DFT results

Q: What does mBJ give for LiZnP [F-43m] (-2% biaxial strain in the (001) plane)?
A: The computed lowest direct bandgap is 2.694 eV.

Q: What does HSE06@PBE give for HfGeSi4N8 [Pm] (+2.25% uniaxial strain along [010])?
A: The computed lowest direct bandgap is 4.305 eV.

Task: estimate the r2SCAN result for defect chalcopyrite ZnIn2Se4 (+2.25% biaxial strain in the (001) plane, other dimensions held).
Answer: computed lowest direct bandgap 1.451 eV
Experimentally, unstrained ZnIn2Se4 (thiogallate, I-4) has a smallest direct gap of 1.82 eV (300 K, optical).

Task: estimate the mBJ result for calcite-type AlBO3 [R-3c].
Answer: computed lowest direct bandgap 7.922 eV

Q: What does HSE06@PBE give for Na2MgZnAs2 [P-4m2] (+2% biaxial strain in the (001) plane)?
A: The computed lowest direct bandgap is 1.251 eV.

Task: estimate the PBE result for ZnSnO3 (zinc tin oxide) [R32].
Answer: computed lowest direct bandgap 1.327 eV
In the lab, ZnSnO3 (R-3) shows an optical gap of 3.7 eV (at an unstated temperature, by optical absorption).

Q: What does HSE06@PBE give for ordered MoSe1.25Te0.75 [P3m1]?
A: The computed lowest direct bandgap is 1.390 eV.

Q: What does HSEsol give for ordered SnS0.5Se1.5 [P3m1]?
A: The computed lowest direct bandgap is 1.515 eV.

Q: What does HSE06@PBE give for AuNaTe4 (gold sodium telluride) [P2/c]?
A: The computed lowest direct bandgap is 1.352 eV.

Q: What does vdW-DF-cx give for K3NbO8 (potassium niobium oxide) [I-42m] (on the lattice of Rb3NbO8)?
A: The computed lowest direct bandgap is 2.808 eV.

Task: estimate the WC result for Al2CS [R3m] (+2% uniaxial strain along [11-20]).
Answer: computed lowest direct bandgap 1.626 eV

Q: What does PBE give for InGaO3 [P63/mmc] (-0.8% biaxial strain in the (0001) plane)?
A: The computed lowest direct bandgap is 1.589 eV.
When unstrained InGaO3 (β-Ga2O3 type, C2/m) is measured, the band gap is 3.3 eV (approximate).

Task: estimate the PBE result for Sn2GeSi3N8 [C2] (+1.6% biaxial strain in the (001) plane).
Answer: computed lowest direct bandgap 1.682 eV

Q: What does LDA give for BiSbSe2Te [R3m]?
A: The computed lowest direct bandgap is 0.219 eV.
In the lab, BiSbSe2Te (tetradymite solid solution, R-3m) shows a band gap of 0.3 eV (77 K, scanning tunneling spectroscopy).

Task: estimate the PBEsol result for AlI3O9 [P63].
Answer: computed lowest direct bandgap 3.233 eV

Task: estimate the PBEsol result for RbGeBr2I [P4/mmm] (remark: doubtful: the gap is so narrow that the bands may be crossed or inverted).
Answer: computed lowest direct bandgap 0.099 eV

Q: What does HSEsol give for ZrSSe [P3m1]?
A: The computed lowest direct bandgap is 1.993 eV.

Task: estimate the GLLB-SC result for sulvanite-type Cu3TaS4 [P-43m].
Answer: computed lowest direct bandgap 3.597 eV

Q: What does HSE06@PBE give for Pb6S3SeTe2 [P2/m] (+3% biaxial strain in the (001) plane)?
A: The computed lowest direct bandgap is 0.521 eV.

Task: estimate the r2SCAN result for ordered Zn0.75Cd0.25F2 [Pm-3m].
Answer: computed lowest direct bandgap 3.857 eV

Task: estimate the PBE0@PBE result for GeBi3SbS7 [P3m1].
Answer: computed lowest direct bandgap 1.535 eV

Q: What does PBEsol give for ordered Ta1.5Nb0.5O5 [Pmm2]?
A: The computed lowest direct bandgap is 2.446 eV.

Task: estimate the AM05 result for La2O3 (lanthanum oxide) [P6/mmm] (started as P321).
Answer: computed lowest direct bandgap 2.071 eV
Measurements on La2O3 (C-form, Ia-3) find an optical gap of 5.6 eV (film, onset of strong absorption, UV absorption edge).

Task: estimate the HSE06@PBE result for ordered Ge0.5Si0.5O2 [P21] (+1.5% biaxial strain in the (001) plane).
Answer: computed lowest direct bandgap 5.878 eV

Task: estimate the rVV10 result for anatase-type SnO2.
Answer: computed lowest direct bandgap 1.359 eV
As measured, SnO2 (tetragonal, P42/mnm) has a band gap of 3.6 eV.

Task: estimate the r2SCAN result for InBr [Cmcm] (at 4.5 GPa).
Answer: computed lowest direct bandgap 1.060 eV
When InBr (Cmcm) at ambient pressure is measured, the smallest direct gap is 2.33 eV (2 K, polarised reflection).

Task: estimate the HSE06@PBE result for Hf2SnSiO8 [P-1] (+1% biaxial strain in the (010) plane, other dimensions held).
Answer: computed lowest direct bandgap 4.666 eV

Q: What does r2SCAN give for Cs2LaYZn2Te6 [C2/m]?
A: The computed lowest direct bandgap is 1.913 eV.

Task: estimate the HSE03 result for Al10P8SbAs [Pm].
Answer: computed lowest direct bandgap 0.934 eV

Q: What does PBE+D3(BJ) give for ordered Mg0.5Zn0.5F2 [Cmmm]?
A: The computed lowest direct bandgap is 4.894 eV.

Task: estimate the GW (G0W0 from PBE) result for layered LiCoO2 [R-3m].
Answer: computed lowest direct bandgap 1.953 eV

Task: estimate the PBE+D3 result for zinc-blende BP (-3% uniaxial strain along [110], other dimensions held) (remark: doubtful).
Answer: computed lowest direct bandgap 2.966 eV
Experiment gives BP (F-43m) a smallest direct gap of 4.25 eV (film, photo- and electroreflectance).